First-principles data

| Crystal | Space group | System | Theory | Remark | Result | measured |
|---|---|---|---|---|---|---|
| Hf2SSe2Te | P3m1 | at a (0001) biaxial strain of +1.2%, indices referred to the ordered structure's axes | PBE+D3(BJ) | - | a 3.755 Å; c-axis length 12.27 Å | - |
| MoVS2Se2 | P3m1 | chromium substituting for molybdenum, 1 out of 4 | PBE+D3(BJ) | - | a 3.204 Å; c-axis length 12.08 Å; average distance from the dopant site to its 6 nearest neighbors 2.385 Å; lattice volume change on a per-atom basis -1.163 % | - |
| ThSiO4 (thorium silicate) | I41/amd | yttrium substituting for thorium, 1 out of 8 | r²SCAN | - | a 7.119 Å; c-axis length 6.325 Å; average distance from the dopant site to its 8 nearest neighbors 2.388 Å; lattice volume change on a per-atom basis -0.932 % | - |
| CdHgTe2 | P3m1 | - | PBEsol | - | a 4.597 Å; c-axis length 7.535 Å | - |
| RuCuAl | F-43m | Sn substituting for Al, 1 in 8 | r²SCAN | - | a 5.663 Å; average distance from the dopant site to its 4 nearest neighbors 2.511 Å; lattice volume change on a per-atom basis 1.808 % | - |
| Zr2CuSe4 | Fd-3m | - | PBEsol | - | a 10.79 Å; D_calc 5.941 g/cm³; nearest-neighbor distance averaged over all atoms 2.446 Å; mean interatomic distance between copper and its 4 nearest neighbouring atoms 2.349 Å | - |
| AlB2-type hafnium diboride | P6/mmm | carbon substituting for boron, 1 out of 16 | PBEsol | - | a 3.107 Å; c-axis length 3.458 Å; average distance from the dopant site to its 3 nearest neighbors 1.768 Å; lattice volume change on a per-atom basis -0.955 % | - |
| ScCu3 | I4/mmm | - | PBE | - | a 3.941 Å; c-axis length 7.432 Å; D_calc 6.779 g/cm³; nearest-neighbor distance averaged over all atoms 2.708 Å; min. internuclear distance 2.708 Å | - |
| Co2PBr | P-6m2 | - | PBE | - | a 3.260 Å; c-axis length 6.296 Å; D_calc 6.557 g/cm³; nearest-neighbor distance averaged over all atoms 2.353 Å; min. internuclear distance 2.237 Å | - |
| Nb2Cr2CN | P4mm | manganese substituting for chromium (next to 1 N), 1 out of 8 | LDA | doubtful | a 3.019 Å; c-axis length 7.160 Å; average distance from the dopant atom to the nearest neighboring atom 1.925 Å; lattice volume change on a per-atom basis -0.286 % | - |
| CdZnTeSe | R3m | - | LDA | - | a 4.236 Å; c-axis length 20.96 Å; D_calc 5.881 g/cm³; nearest-neighbor distance averaged over all atoms 2.556 Å; mean interatomic distance between tellurium and its 4 nearest neighbouring atoms 2.682 Å; mean interatomic distance between selenium and its 4 nearest neighbouring atoms 2.541 Å | - |
| Cu3Al4 | C2/m | gallium substituting for aluminum (next to 5 Al and 7 Cu), 1 out of 20 | PBE | - | a 8.738 Å; b-axis lattice constant 2.874 Å; c-axis length 7.954 Å; average distance from the dopant site to its 12 nearest neighbors 2.745 Å; lattice volume change on a per-atom basis 0.173 % | - |
| ZnTe (zinc telluride) | P63mc | - | PBEsol | - | a 4.286 Å; c-axis length 14.05 Å; D_calc 5.734 g/cm³; nearest-neighbor distance averaged over all atoms 2.625 Å; min. internuclear distance 2.623 Å | ZnTe (sphalerite type, F-43m): density 5.641 g/cm³ (298 K, X-ray diffraction) |
| cubic yttrium oxide | Ia-3 | - | PBEsol | - | a 10.54 Å | a = 10.604 Å (bixbyite) |
| permingeatite (Cu3SbSe4) | - | - | PBE | - | a 5.734 Å; c-axis length 11.41 Å | a = 5.654 Å |
| 2H-lead iodide | - | - | PBE+D3(BJ) | - | a 4.559 Å; c-axis length 6.973 Å; D_calc 6.100 g/cm³; nearest-neighbor distance averaged over all atoms 3.240 Å; mean layer spacing 6.973 Å | a = 4.54 Å, density 6.16 g/cm³ (specific gravity) |
| Ge3Si2 | Cm | Sb substituting for Ge (site 6 of 6), 1 in 18 | PBEsol | - | a 6.907 Å; b-axis lattice constant 3.977 Å; c-axis length 16.27 Å; average distance from the dopant site to its 4 nearest neighbors 2.588 Å; lattice volume change on a per-atom basis 1.886 % | - |
| GeSi7 | R3 | arsenic substituting for germanium, 1 out of 4 | r²SCAN | - | a 9.446 Å; c-axis length 5.769 Å; average distance from the dopant site to its 4 nearest neighbors 2.447 Å; lattice volume change on a per-atom basis -0.220 % | - |
| MoSiC2 | R3m | nitrogen substituting for carbon (3-fold site), 1 out of 14 | PBE | - | a 3.087 Å; c-axis length 16.87 Å; average distance from the dopant site to its 3 nearest neighbors 1.845 Å; lattice volume change on a per-atom basis -0.886 % | - |
| ZrNBr | Pmmn | - | r2SCAN+D3(BJ) | - | a 3.611 Å; b-axis lattice constant 4.104 Å; c-axis length 8.700 Å; D_calc 4.769 g/cm³; nearest-neighbor distance averaged over all atoms 2.346 Å; mean layer spacing 8.700 Å | a = 3.581, b = 4.116, c = 8.701 Å (diffraction, on the paper's own axes) |
| LiGe2N3 | Cmc21 | aluminum substituting for germanium, 1 out of 12 | r²SCAN | - | a 9.554 Å; b-axis lattice constant 5.529 Å; c-axis length 5.049 Å; average distance from the dopant site to its 4 nearest neighbors 1.863 Å; lattice volume change on a per-atom basis 0.455 % | - |
| In3GaO6 | R3 | tin substituting for indium (site 2 of 3), 1 out of 12 | PBEsol | - | a 5.406 Å; c-axis length 14.25 Å; average distance from the dopant site to its 6 nearest neighbors 2.118 Å; lattice volume change on a per-atom basis 0.664 % | - |
| SnGeSe4 | P-3m1 | - | PBE+D3(BJ) | - | a 3.735 Å; c-axis length 11.76 Å | - |
| Sr2NiTeO6 | I4/m | potassium substituting for strontium, 1 out of 10 | r²SCAN | not the ground state | a 5.554 Å; c-axis length 7.978 Å; average distance from the dopant site to its 8 nearest neighbors 2.782 Å; lattice volume change on a per-atom basis -0.522 % | - |
| ScCoTeSe | P3m1 | - | LDA | - | a 3.675 Å; c-axis length 6.099 Å; D_calc 7.228 g/cm³; nearest-neighbor distance averaged over all atoms 2.517 Å; min. internuclear distance 2.444 Å | - |
| YSc2AlN4 | P2/m | Hf substituting for Y, 1 in 4 | PBE | - | a 5.524 Å; b-axis lattice constant 3.190 Å; c-axis length 5.554 Å; average distance from the dopant site to its 6 nearest neighbors 2.212 Å; lattice volume change on a per-atom basis -2.008 % | - |
| ZrCu5 | F-43m | - | PBEsol | - | a 6.796 Å | a = 6.87 Å |
| R8 silicon | R-3 | substitutional arsenic dopant (site 2 of 2), 1 out of 32 | r²SCAN | - | a 9.448 Å; c-axis length 5.666 Å; average distance from the dopant site to its 4 nearest neighbors 2.461 Å; lattice volume change on a per-atom basis 0.543 % | - |
| NaMnSb | P4/nmm | nickel substituting for manganese, 1 out of 8 | PBEsol | - | a 4.271 Å; c-axis length 7.392 Å; average distance from the dopant site to its 4 nearest neighbors 2.591 Å; lattice volume change on a per-atom basis -2.188 % | - |
| Hf2S | P63/mmc | Cl substituting for S, 1 in 8 | PBE | - | a 3.369 Å; c-axis length 11.88 Å; average distance from the dopant site to its 6 nearest neighbors 2.692 Å; lattice volume change on a per-atom basis 0.041 % | - |
| ZrPtSi | F-43m | - | PBEsol | - | a 6.072 Å; D_calc 9.330 g/cm³; nearest-neighbor distance averaged over all atoms 2.629 Å; min. internuclear distance 2.629 Å | - |
| L11 NiCu | - | - | PBEsol | - | a 2.472 Å; c-axis length 12.20 Å | - |